Crystal & Space group & Case & Method & Remark & Result & measured \\
\hline
Al2 Ga1 In1 O6 & R3, no. 146 & - & GGA-PBE & - & stiffness matrix element C33 317.9 GPa; stiffness matrix element C44 81.91 GPa; ν$_H$ 0.293; longitudinal acoustic velocity (polycrystalline average) 7.635 km/s; v$_t$ (polycrystal) 4.133 km/s; Θ$_D$ (elastic) 634.7 K & - \\
Tl$_3$BrI$_2$ & P4/mmm & - & GGA-PBEsol & - & stiffness matrix element C33 40.95 GPa; stiffness matrix element C44 8.06 GPa & - \\
SnBrI & P3m1 & - & LDA & - & stiffness matrix element C33 26.35 GPa; stiffness matrix element C44 10.67 GPa & - \\
ilmenite-type ZnSnO3 & R-3 & - & GGA-PBEsol & - & stiffness matrix element C33 213.3 GPa; stiffness matrix element C44 27.62 GPa & - \\
ordered Si$_{0.5}$Ge$_{0.5}$ & I$\bar{4}$m2 & - & PW91 & - & stiffness matrix element C33 128.5 GPa; stiffness matrix element C44 64.87 GPa; ν$_H$ 0.208; hardness (Vickers, empirical estimate) 8.150 GPa; longitudinal acoustic velocity (polycrystalline average) 6.224 km/s; v$_t$ (polycrystal) 3.779 km/s & - \\
Li$_2$PbNAs & P4/mmm & - & GGA-PBE & - & stiffness matrix element C33 120.7 GPa; stiffness matrix element C44 18.87 GPa & - \\
rhombohedral KNbO$_3$ & - & - & LDA & - & stiffness matrix element C33 285.4 GPa; stiffness matrix element C44 47.51 GPa; ν$_H$ 0.340; longitudinal acoustic velocity (polycrystalline average) 7.243 km/s; v$_t$ (polycrystal) 3.569 km/s; Θ$_D$ (elastic) 515.0 K & - \\
LiBeP & P4/nmm & cell parameters taken from LiBeAs & GGA-PBE & - & stiffness matrix element C33 69.98 GPa; stiffness matrix element C44 29.82 GPa; ν$_H$ 0.207; longitudinal acoustic velocity (polycrystalline average) 6.596 km/s; v$_t$ (polycrystal) 4.009 km/s; Θ$_D$ (elastic) 540.7 K & - \\
wurtzite CdS & P63mc & - & GGA-PBE & - & stiffness matrix element C33 86.01 GPa; stiffness matrix element C44 14.88 GPa; ν$_H$ 0.356; longitudinal acoustic velocity (polycrystalline average) 4.091 km/s; v$_t$ (polycrystal) 1.936 km/s; Θ$_D$ (elastic) 218.0 K & C33 = 93.8 GPa (hexagonal, class 6mm), C44 = 15 GPa (greenockite, 298 K), Poisson's ratio = 0.38 (hexagonal, 293 K, polycrystal average from single-crystal data), longitudinal speed of sound = 4.24 km/s (wurtzite), transverse speed of sound = 1800 m/s (hexagonal, class 6mm, piezoelectrically stiffened shear mode v4D), Debye temperature = 219 K (wurtzite, 0 K) \\
wurtzite AlSb & P6$_3$mc & - & GGA-PBE & - & stiffness matrix element C33 104.5 GPa; stiffness matrix element C44 22.99 GPa; ν$_H$ 0.261; hardness (Vickers, empirical estimate) 4.253 GPa; longitudinal acoustic velocity (polycrystalline average) 4.616 km/s; v$_t$ (polycrystal) 2.626 km/s & AlSb (F-43m): longitudinal speed of sound = 4.85 km/s (298 K), transverse speed of sound = 2.84 km/s; AlSb (zinc blende, F-43m): microindentation hardness = 400 kgf/mm² (20 g load, PMT-3 microhardness tester); AlSb (zincblende, F-43m): Poisson's ratio = 0.33 \\
Lu2GaAlO6 & R3 & - & GGA-PBEsol & - & stiffness matrix element C33 261.1 GPa; stiffness matrix element C44 81.07 GPa; ν$_H$ 0.309; longitudinal acoustic velocity (polycrystalline average) 6.135 km/s; v$_t$ (polycrystal) 3.227 km/s; Θ$_D$ (elastic) 481.5 K & - \\
Ga$_2$AlP$_3$ & P3m1 & - & GGA-PBE & - & stiffness matrix element C33 162.9 GPa; stiffness matrix element C44 44.15 GPa & - \\
Al2AsSb & P3m1 & - & GGA-PBE & - & stiffness matrix element C33 121.0 GPa; stiffness matrix element C44 26.18 GPa; ν$_H$ 0.260; hardness (Vickers, empirical estimate) 4.855 GPa; longitudinal acoustic velocity (polycrystalline average) 5.050 km/s; v$_t$ (polycrystal) 2.878 km/s & - \\
PbGe3 & P-4m2 & - & GGA-PBE & - & stiffness matrix element C33 68.28 GPa; stiffness matrix element C44 31.82 GPa; ν$_H$ 0.262; longitudinal acoustic velocity (polycrystalline average) 3.535 km/s; v$_t$ (polycrystal) 2.007 km/s; Θ$_D$ (elastic) 217.6 K & - \\
β-InSe & - & at a pressure of 2 GPa & PBE+D4 & - & stiffness matrix element C33 70.90 GPa; stiffness matrix element C44 12.96 GPa & - \\
PbGe$_7$ & I$\bar{4}$2m & - & GFN1-xTB (tight binding) & - & stiffness matrix element C33 93.65 GPa; stiffness matrix element C44 34.64 GPa & - \\
3R-MoS$_2$ & - & - & GFN1-xTB (tight binding) & doubtful: it relaxed to a cell whose proportions differ from the given one's by over 8% & stiffness matrix element C33 75.25 GPa; stiffness matrix element C44 8.97 GPa; ν$_H$ 0.288 & C33 = 48.32 GPa (3-layer polytype, Raman interlayer breathing modes), C44 = 16.9 GPa (3-layer polytype, Raman interlayer shear modes) \\
Li$_2$TaSbO$_6$ & R3 & - & vdW-DF-cx & - & stiffness matrix element C33 263.6 GPa; stiffness matrix element C44 114.8 GPa; ν$_H$ 0.205; longitudinal acoustic velocity (polycrystalline average) 6.412 km/s; v$_t$ (polycrystal) 3.905 km/s; Θ$_D$ (elastic) 582.5 K & - \\
Y$_3$Sc$_2$InAs$_6$ & P3m1 & - & GGA-PBEsol & - & stiffness matrix element C33 132.5 GPa; stiffness matrix element C44 44.96 GPa; ν$_H$ 0.280; longitudinal acoustic velocity (polycrystalline average) 4.967 km/s; v$_t$ (polycrystal) 2.747 km/s; Θ$_D$ (elastic) 323.9 K & - \\
BaBe$_3$O$_4$ & P$\bar{6}$2c & - & GGA-PBE & - & stiffness matrix element C33 261.1 GPa; stiffness matrix element C44 55.20 GPa; ν$_H$ 0.259; longitudinal acoustic velocity (polycrystalline average) 7.373 km/s; v$_t$ (polycrystal) 4.202 km/s; Θ$_D$ (elastic) 625.1 K & - \\
LaPdSb$_2$ & P4/nmm & cell parameters taken from LaAgSb$_2$ & GGA-PBEsol & - & stiffness matrix element C33 79.33 GPa; stiffness matrix element C44 33.69 GPa; ν$_H$ 0.300; longitudinal acoustic velocity (polycrystalline average) 3.630 km/s; v$_t$ (polycrystal) 1.939 km/s; Θ$_D$ (elastic) 219.0 K & - \\
BaI2 & P-62m & - & r²SCAN & - & stiffness matrix element C33 31.06 GPa; stiffness matrix element C44 13.17 GPa & - \\
KLaHfO$_4$ & P4/nmm & - & GGA-PBEsol & - & stiffness matrix element C33 128.8 GPa; stiffness matrix element C44 37.84 GPa; ν$_H$ 0.298; longitudinal acoustic velocity (polycrystalline average) 4.877 km/s; v$_t$ (polycrystal) 2.614 km/s; Θ$_D$ (elastic) 348.6 K & - \\
Th2InH4 & I4/mcm & - & GGA-PBEsol & - & stiffness matrix element C33 215.6 GPa; stiffness matrix element C44 64.98 GPa; ν$_H$ 0.237; longitudinal acoustic velocity (polycrystalline average) 4.366 km/s; v$_t$ (polycrystal) 2.561 km/s; Θ$_D$ (elastic) 353.4 K & - \\
Ni$_3$Hg$_2$Ga & P4/mmm & - & GGA-PBE & - & stiffness matrix element C33 144.5 GPa; stiffness matrix element C44 57.19 GPa; ν$_H$ 0.379 & - \\
α-SnO & - & - & rVV10 & - & stiffness matrix element C33 33.15 GPa; stiffness matrix element C44 23.53 GPa & - \\
In$_3$ScO$_6$ & R3 & - & GGA-PBE & - & stiffness matrix element C33 211.4 GPa; stiffness matrix element C44 61.10 GPa; ν$_H$ 0.322; longitudinal acoustic velocity (polycrystalline average) 6.225 km/s; v$_t$ (polycrystal) 3.191 km/s; Θ$_D$ (elastic) 453.1 K & - \\
In$_2$GaP$_2$As & P3m1 & - & r²SCAN & - & stiffness matrix element C33 140.2 GPa; stiffness matrix element C44 33.23 GPa; ν$_H$ 0.269; hardness (Vickers, empirical estimate) 5.736 GPa; longitudinal acoustic velocity (polycrystalline average) 4.962 km/s; v$_t$ (polycrystal) 2.790 km/s & - \\
Ga$_2$AlP$_2$As & P3m1 & cell parameters taken from In$_2$AlP$_2$As & GGA-PBE & - & stiffness matrix element C33 87.86 GPa; stiffness matrix element C44 34.13 GPa; ν$_H$ 0.085; longitudinal acoustic velocity (polycrystalline average) 4.988 km/s; v$_t$ (polycrystal) 3.359 km/s; Θ$_D$ (elastic) 371.3 K & - \\
2H delafossite CuGaO$_2$ & - & - & r²SCAN & - & stiffness matrix element C33 516.2 GPa; stiffness matrix element C44 32.55 GPa; ν$_H$ 0.331; longitudinal acoustic velocity (polycrystalline average) 6.465 km/s; v$_t$ (polycrystal) 3.248 km/s; Θ$_D$ (elastic) 489.3 K & - \\
SnSSe & P$\bar{3}$m1 & - & PBE+D3(BJ) & - & stiffness matrix element C33 30.35 GPa; stiffness matrix element C44 11.17 GPa & - \\
PdPtSe$_2$ & P$\bar{3}$m1 & - & GGA-PBEsol & - & stiffness matrix element C33 201.8 GPa; stiffness matrix element C44 5.27 GPa; ν$_H$ 0.465; longitudinal acoustic velocity (polycrystalline average) 3.782 km/s; v$_t$ (polycrystal) 0.965 km/s; Θ$_D$ (elastic) 124.8 K & - \\